{"formula": "spinel CdAl2S4", "sg": "Fd-3m", "xc": "r2SCAN+rVV10", "bulk modulus K [GPa]": 91, "measured": "CdAl2S4 (I-4): bulk modulus = 44.6 GPa (powder, high-pressure X-ray diffraction)"}
{"formula": "Gd3InSi", "sg": "Cmmm", "xc": "DFT (r2SCAN)", "max. atomic moment [μB]": 7.55, "saturation magnetisation μ_0M_s [T]": 2.07, "absolute DOS spin polarization at EF [%]": 24, "lowest energy among non-FM spin configurations, referenced to FM [meV per magnetic atom]": 55}